Simulation summary

trigonal GaBBi2 in P3m1, No. 156
functional: GGA-PBEsol
calculated electronic band gap: 0.00 eV

monoclinic Al4S3Se3 in P2/m, No. 10
functional: B3LYP
calculated electronic band gap: 1.74 eV

trigonal TiTa5Al2C4 in P3m1, No. 156, -0.8% uniaxial strain along [11-20]
functional: GGA-PBEsol
calculated electronic band gap: 0.00 eV

Bi2AlFeO6 in R3, -1.5% uniaxial strain along [0001]
functional: HSEsol
remark: not the ground state
calculated electronic band gap: 3.11 eV

trigonal NbMoN2 in P3m1, No. 156, +2.25% shear strain between [1-100] and [0001]
functional: GGA-PBEsol
calculated electronic band gap: 0.00 eV

tetragonal LaNbO4, at 5 GPa
functional: optB88-vdW
calculated electronic band gap: 4.15 eV
lab value: LaNbO4 (monoclinic fergusonite, C2/c) at ambient pressure: band gap = 4.35 eV (powder, UV-vis diffuse reflectance)

rhombohedral Li8HfO6 in R-3, No. 148, +0.8% biaxial strain in the (0001) plane
functional: HSE06@PBE
calculated electronic band gap: 7.29 eV

orthorhombic KScTi2O6 in Amm2, No. 38
functional: r2SCAN+rVV10
calculated electronic band gap: 2.81 eV

trigonal LiNbO2 in P3m1, No. 156, at 2 GPa
functional: PBE+D3(BJ)
calculated electronic band gap: 0.00 eV

wurtzite HgTe, on the lattice of CdTe
functional: RPBE
calculated electronic band gap: 0.00 eV
lab value: unstrained HgTe (zincblende, F-43m): band gap = 0.0 eV (298 K, zero-gap, direct)

orthorhombic SnGe2O6 in C222, No. 21
functional: HSE06@PBE
calculated electronic band gap: 4.37 eV

scheelite HfGeO4, at 5 GPa
functional: GGA-PBEsol
calculated electronic band gap: 4.34 eV

trigonal TaMo2N3 in P-3m1, No. 164, at 9 GPa
functional: WC
calculated electronic band gap: 0.00 eV

orthorhombic Co2Ni5 in Immm, No. 71
functional: LDA (VWN)
calculated electronic band gap: 0.00 eV

stishovite (SiO2) in P4_2/mnm, No. 136
functional: LDA (VWN)
remark: doubtful: the result may owe much to the strain of another method's geometry
calculated electronic band gap: 4.82 eV
lab value: optical gap = 8.75 eV (single crystal, 290 K, optical absorption threshold)

beta-P4S5, +5.4% shear strain between [100] and [010]
functional: PBEsol+D3(BJ)
calculated electronic band gap: 2.16 eV

monoclinic InS in C2/m, No. 12
functional: HSE06
calculated electronic band gap: 1.44 eV
lab value: InS (orthorhombic, Pnnm): band gap = 1.9 eV

monoclinic In6Te3Se2S in Cm, No. 8, +2.25% shear strain between [010] and [001]
functional: LDA
calculated electronic band gap: 0.00 eV

Ti2N2O in Cmc21, -1% biaxial strain in the (100) plane
functional: GGA-PBEsol
calculated electronic band gap: 2.14 eV

orthorhombic Ru2NiAl3 in Cmmm, No. 65, +1.5% biaxial strain in the (001) plane
functional: GGA-PBEsol
calculated electronic band gap: 0.00 eV

orthorhombic GeSi3O8 in Fmm2, No. 42
functional: HSE06@PBE
calculated electronic band gap: 6.32 eV

HfSi3C2Ge2 in Pmm2
functional: GGA-PBEsol
calculated electronic band gap: 0.00 eV

Pb2Sn2TeSSe2 in P4/mmm, +1.5% biaxial strain in the (100) plane, other dimensions held
functional: LDA
calculated electronic band gap: 0.00 eV

orthorhombic Ba3ZrTi2O9 in Pmm2, No. 25
functional: HSE06
calculated electronic band gap: 3.60 eV

orthorhombic Al2Se2ClBr in Pmm2, No. 25, +2.4% biaxial strain in the (001) plane, other dimensions held
functional: PBEsol+D3(BJ)
calculated electronic band gap: 1.35 eV

monoclinic Sn5S3Se7 in Cm, No. 8, +6.75% shear strain between [010] and [100]
functional: HSE06@PBE
calculated electronic band gap: 0.94 eV

MgCu2-type ZrW2, -3.6% biaxial strain in the (001) plane, other dimensions held
functional: PW91+SOC
calculated electronic band gap: 0.00 eV
lab value: unstrained ZrW2 (Fd-3m): band gap = 0 eV (a metal, no gap)

Sc2GaAlO6 in P-6m2
functional: LDA
calculated electronic band gap: 3.33 eV

tetragonal ZrNbN2 in P4/mmm, No. 123, +1% biaxial strain in the (001) plane
functional: GGA-PBEsol
calculated electronic band gap: 0.00 eV

orthorhombic BaSrTiPbO6 in Pmm2, No. 25, +2.4% biaxial strain in the (001) plane
functional: GGA-PBE
calculated electronic band gap: 0.93 eV

Pt4SiGe3 in R3
functional: GGA-PBEsol
calculated electronic band gap: 0.00 eV

rhombohedral NaTaN2 in R-3m, No. 166, +4.5% biaxial strain in the (0001) plane
functional: GGA-PBEsol
calculated electronic band gap: 1.46 eV